Within DFT-r2SCAN, SrB6C15N3 [P-6] is found to have a theoretical density of 1.91 g/cm3, a formation energy with respect to competing phases of 90 meV atom⁻¹, a crystal binding energy relative to isolated atoms of 7.04 eV/atom and a N(EF) of 0.14 per eV per atom. Within DFT-r2SCAN, Ta2Be17 [R-3m, No. 166] is found to have a theoretical density of 5.14 g/cm3, a formation energy with respect to competing phases of -26 meV atom⁻¹, a crystal binding energy relative to isolated atoms of 4.43 eV/atom and a N(EF) of 0.19 per eV per atom. As measured, it has a density of 5.05 g/cm³ (X-ray density). An antimony-for-tellurium substitution in CsLiMg2Te3 [P2221, No. 17] was studied in the study of a defect in HSE06 (with r2SCAN+rVV10's lattice and size correction), where its donor level below the CBM (HSE06) equals 2.21 eV, its acceptor transition level of the defect above the valence band maximum (HSE06) equals 0.75 eV and its distance of the deepest charge transition level from the closer band edge, calculated with HSE06 equals 0.75 eV. Within G0W0 with spin-orbit coupling, lithium orthozirconate [Cmcm, No. 63] is found to have a calculated E_gap of 7.08 eV. alpha-Bi2O3 [P21/c] was studied in r2SCANh, where its calculated E_gap equals 3.47 eV. As measured, it has a band gap of 2.8 eV (approximate). Ca20Si8O33(CO3)3 [P1, No. 1] was studied in DFT-r2SCAN, where its mean atomic volume equals 13.3 Å³/atom. Within DFT-r2SCAN, Ca2Mg2SeS3 [P2/c, No. 13] is found to have a bulk modulus B of 66 GPa. Within DFT-r2SCAN, KNa3B16P20 [P-4m2] is found to have a calculated smallest direct gap of 2.12 eV. Within DFT-r2SCAN, the (110) surface of Y2RuIr [Fm-3m] is found to have a r2SCAN-calculated energy of nondissociative adsorption of CH4 of -0.25 eV. Pb8Tb18CoI18 [P-3m1, No. 164] was studied in r2SCAN+rVV10 (remark: 4f moments left out; the magnetic order is undecided), where its magnetic moment per atom equals 0.00 Bohr magnetons per atom. Within a hybrid's calculation of manganese's light (HSE06 ΔSCF on r2SCAN+U's structure, scaled to measurement), Sr-åkermanite (strontium magnesium disilicate) [P-421m, No. 113] is found to have a Mn²⁺ emission energy of 2.32 eV. The (21-30) surface of ErMgAu [P-62m] was studied in DFT-r2SCAN, where its surface energy γ equals 1.20 J/m². Ta4Ag(001) surface [C2/m, No. 12] (slab: large) was studied in RPBE, where its DFT-RPBE adsorption energy E_ads of O equals 1.97 eV. IrPt3Si2(103) surface [I-42d, No. 122] was studied in DFT-r2SCAN, where its work function φ equals 5.00 eV. Within DFT-HSE06, LiInHfS4 [P4122] is found to have a calculated E_gap of 2.55 eV. Zr4N5(310) surface [I4/m, No. 87] was studied in DFT-r2SCAN, where its work function φ equals 2.67 eV. KNa2VO4(112) surface [I-42m, No. 121] was studied in DFT-r2SCAN, where its surface energy γ equals 0.64 J/m². Within DFT-PBEsol, Hf2Zr2Hg2C3 [P-3m1, No. 164] is found to have a theoretical density of 11.59 g/cm3, a formation energy with respect to competing phases of -7 meV atom⁻¹ and a N(EF) of 0.20 per eV per atom. Within the study of adsorption in BEEF-vdW (on RPBE's structures), NbSiAs(001) surface [P4/nmm, No. 129] (slab: large) is found to have a BEEF-vdW ensemble spread of the H* binding energy of 0.08 eV, a σ(E_ads) of OH from the BEEF-vdW ensemble of 0.14 eV and a standard deviation of E_ads(H) − E_ads(OH) over the BEEF-vdW ensemble of 0.07 eV. UCoGa5 [P4/mmm, No. 123] was studied in DFT-r2SCAN, where its magnetic moment per atom equals 0.00 Bohr magnetons per atom. Co24TaSe50 [P-3m1, No. 164] was studied in r2SCAN+rVV10, where its mean atomic volume equals 18.1 Å³/atom. Within r2SCAN+rVV10, CdTe3(11-23) surface [P-3m1, No. 164] (remark: perhaps lowered by a distortion) is found to have a surface energy γ of 0.07 J/m². Within DFT-r2SCAN, Re3Pt4 [P63/m, No. 176] is found to have a mean atomic volume of 14.9 Å³/atom. Within r2SCAN+rVV10, CuGaHfS3 [Cmcm, No. 63] is found to have a mean atomic volume of 19.2 Å³/atom.